ωB97M-V/SMD//B3LYP-D4 predicts that OH⁻-induced splitting of Ge(OGeH₃)(OH)₂-OGeH₃ (GeO₂ model cluster) at its Ge–O bond under aqueous conditions (extra explicit waters: 3, etchant: 1 M, mechanism: associative) (remark: this method missed its lab check) has an electronic complexation energy (reactant complex minus separated reactants) of -85.4 kJ/mol, an Eel(TS1) − Eel(separated reactants) for Ge–O bond formation with H transfer of -48.7 kJ/mol, an Eel(adduct intermediate) − Eel(separated reactants) of -97.3 kJ/mol, an Eel(TS2, Ge–O cleavage) − Eel(separated reactants) of -52.1 kJ/mol and an E_elec(PC) rel. to isolated reactants of -77.4 kJ/mol.
r²SCAN+rVV10 predicts that a free-standing 4-cation-layer (0001) slab of hexagonal P-3m1 La₂O₃ (hkl for a 3.9 × 3.9 × 6.1 Å cell, ε_biax = -2%, bare) (remark: not checked against measurements) has a vertical distance from cation layer 1 to cation layer 2, counted from the surface and averaged over the upper and lower faces of 3.070 angstrom and a vertical distance from cation layer 2 to cation layer 3, counted from the surface and averaged over the upper and lower faces of 3.170 angstrom.
r2SCAN meta-GGA predicts that an interstitial B atom (Bᵢ) in Ru (space group P6₃/mmc, no. 194) (96-atom host supercell) (remark: not checked against measurements) has a site preference energy over off-center B in a vacant Ru site (any replaced atom returned to the bulk) of 1.06 eV.
DFT (PBEsol) predicts that F impurity in the Σ17 (410)/[001] symmetrical tilt grain boundary of fcc Cu (0.79 nm² per solute atom) (remark: the same calculation in r2SCAN missed its lab check) has a minimum segregation energy over all sites, relative to a substitutional site in bulk Cu (negative if bound) of -1.08 eV.
B2GP-PLYP-D3(BJ)//ωB97X-D3(BJ) predicts that gaseous YCl3(thf) (name: trichloro(tetrahydrofuran)yttrium) (remark: not checked against measurements) has a vertical ionization energy of 10.58 eV, an adiabatic ionization potential of 9.67 eV, an adiabatic electron affinity EA_ad of 0.32 eV and an anion vertical electron detachment energy (VEDE) of 1.10 eV.
r²SCAN+rVV10 predicts that the reaction O-H* + Al(acac)3 → O-Al(acac)2* + Hacac (first ligand exchange) on (101) face of α-cristobalite (SiO₂) bearing 4.9 single silanols (≡Si–OH) per square nanometre (periodic cell with a 1.63 nm² cross section) (remark: not checked against measurements) has an energy change on reactant adsorption (adsorbed minus separated) of -1.52 eV, a reaction energy with reactants and products at infinite separation of -0.62 eV, an energy change on going from infinitely separated reactants to surface-bound products, before any desorb of -1.43 eV and an energy change on desorption of the product molecule (adsorbed → gas) of 0.81 eV.
r2SCAN meta-GGA gives near-interface Si dangling bond (N3 backbonds) + SH, Si₃N₄ on polar GaN (a-Si₃N₄/GaN(0001̄) N-face, interface 2, 1.0 Å into the a-Si₃N₄) (remark: one site in one model; the site was built around H, so may be tight; a lower structure may be missing; the passivant also bonds to other atoms; the passivant doesn't stay bonded at the defect; the defect moves or rebonds away from this site; not checked against measurements) a passivation reaction energy (negative if exothermic) exchanging atoms with orthorhombic S8 and H2 molecules (Fermi level at mid-gap of GaN) of -1.14 eV and a passivation energy ΔE_pass with H₂S as precursor and 1/2 H₂ as by-product (negative = exothermic), EF at midgap of GaN of -0.86 eV.
r²SCAN+rVV10 gives the band of the C-O stretch of O bonded to C and two Mo (the lower in wavenumber of 2 such; one mode per cell) at the reacting site after the step W(CO)6 → W(CO)5* + CO* on uncovered (110) face of molybdenum (lateral cell size 1.1 nm²) (remark: such values missed their lab check in r2SCAN+rVV10; the product may have lower forms) a harmonic frequency ω of 1086 cm-1.
LC-ωPBE-D3(BJ)/SMD//B3LYP-D4 gives the H₃PO₄/H₃O⁺ pathway for Si–O cleavage of the SiO_xN_y model cluster Si(NH₂)₃-OSiH₃ in water (3 more waters included explicitly, 1 mol dm⁻³ etchant with its components already associated, proceeds associatively) (remark: this method missed its lab check) a Gibbs free energy of the third intermediate (adduct) relative to the separated reactants at 25 °C of -150.1 kJ/mol, a G(TS4) − G(separated reactants) for Si–O cleavage with H transfer at 25 °C of -74.2 kJ/mol and a relative free energy of the product complex (PC) at 25 °C, with the sum of the isolated reactants set to zero of -94.9 kJ/mol.
r2SCAN meta-GGA predicts that Ta (space group P4₂/mnm, no. 136) has an a-axis length of 10.221 angstrom and a c-axis lattice parameter of 5.308 angstrom. As measured, it has a = 10.194, c = 5.313 Å (tetragonal beta-uranium type, X-ray diffraction).
RPBE//r²SCAN+rVV10 gives the reaction O-Ga(NMe2)2* + H2O → O-Ga(NMe2)(OH)* + HNMe2 (co-reactant's ligand exchange; following O-H* + Ga(NMe2)3 → O-Ga(NMe2)2* + HNMe2; the grafted Ga is bonded to one O and one OH of the surface) on hydroxylated rutile-phase SnO₂(110) bearing 4.7 terminal and 4.7 bridging OH groups per nm² (1.29 nm² slab cell) (remark: not checked against measurements; sensitive to the slab's thickness; the reference surface relaxed to a lower form; the starting surface has a lower form; the surface rearranged as it relaxed) an energy needed to release the adsorbed product into the gas phase of 0.90 eV.
r²SCAN (VASP) gives C on As's site at the coherent twin boundary on (111) in BAs (space group F-43m) (a rotation twin, charge -1) (remark: not checked against measurements; uncertain by about 0.005 eV from the potential step across the fault) a dopant segregation energy at the site closest to the fault plane, taken from the side of the polar fault with the lower dopant energy, negative values meaning segregation is favored of 0.112 eV and a dopant segregation energy at the most favorable site near the fault, taken from the side of the polar fault with the lower dopant energy, negative values meaning segregation is favored of 0.015 eV.